Calculated properties

trigonal LaLuO3 (P3m1), +0.8% uniaxial strain along [0001]; PBE; static permittivity 23.9 [experiment: unstrained LaLuO3 (perovskite, Pnma): static permittivity 22 (single crystal)]
cubic KLaHfNbO6 (F-43m), at 3 GPa; PBEsol; density of states within about 0.2 eV of the Fermi level 0.240 states/eV per atom
tetragonal ZrO2, +1% uniaxial strain along [100]; PET-OMAD-S (machine-learned potential); volume 11.1 Å³ per atom [experiment: unstrained ZrO2 (P42/nmc): volume 11.16 Å³/atom (diffraction)]
wurtzite CdTe, started as wurtzite; PBEsol+D3(BJ); bulk modulus 46 GPa [experiment: CdTe (zincblende, F-43m): bulk modulus 42 GPa]
orthorhombic ordered Ta0.75Nb0.25P (Pmmm); PBEsol; density of states within about 0.2 eV of the Fermi level 0.620 states/eV per atom
tetragonal La3FeAl2O9 (P4/mmm), -2.4% biaxial strain in the (001) plane; PBEsol; lattice constant a 3.684 Å; lattice constant c 11.60 Å; density 7.069 g/cm³; mean distance to the nearest neighbour 2.010 Å; shortest distance from O to its first shell of neighbours 1.842 Å; longest distance from O to its first shell of neighbours 1.965 Å
monoclinic ordered MoS1.25Se0.75 (Cm), -2.4% biaxial strain in the (100) plane; HSE06@PBE; computed smallest direct gap 1.642 eV
tetragonal RhCoAl2 (P4/mmm); PBE; lattice constant a 4.144 Å; lattice constant c 2.946 Å; density 7.083 g/cm³; mean distance to the nearest neighbour 2.542 Å; shortest distance from Al to its first shell of neighbours 2.542 Å; longest distance from Al to its first shell of neighbours 2.542 Å